| crystal | space group | system | functional | remark | highest phonon wavenumber at q = 0 (without LO–TO splitting) [1/cm] | experiment |
|---|---|---|---|---|---|---|
| PbTiO2Te | P4/mmm | - | PBE | without LO-TO splitting | 336 | - |
| Cd2SeTe | No. 115 | - | PBE | without LO-TO splitting | 155 | - |
| Si2Zr | No. 139 | - | PBE | without LO-TO splitting | 278 | - |
| GeSi | No. 44 | under biaxial strain of -2.25% in the (100) plane | GFN1-xTB (tight binding) | without LO-TO splitting | 441 | Si0.5Ge0.5 (diamond-type random alloy, Fd-3m): highest zone-centre phonon 490 cm⁻¹ (film, 300 K, Raman scattering) |
| CuMgNa4 | No. 97 | - | PET-OMAD-S (machine-learned potential) | without LO-TO splitting | 237 | - |
| Mo3N4Nb | No. 12 | - | PET-MAD-S 1.6 (machine-learned potential) | without LO-TO splitting | 560 | - |
| CaO6SrTi2 | No. 121 | - | LDA | without LO-TO splitting | 838 | - |
| wurtzite InSb | - | +1.6% uniaxial strain parallel to [1-100] | PET-OMat-S (machine-learned potential) | without LO-TO splitting | 161 | unstrained InSb (zincblende, F-43m): highest zone-centre phonon 179.6 cm⁻¹ (300 K, polarized micro-Raman) |
| CaF2-type CoSi2 | - | - | LDA | without LO-TO splitting | 348 | - |
| InN4Sc2Y | No. 139 | +0.75% uniaxial strain parallel to [100] | PBEsol | without LO-TO splitting | 542 | - |
| C3Si | No. 186 | - | PBE | without LO-TO splitting | 1121 | - |
| AlN2Y | No. 123 | - | PBEsol | without LO-TO splitting | 610 | - |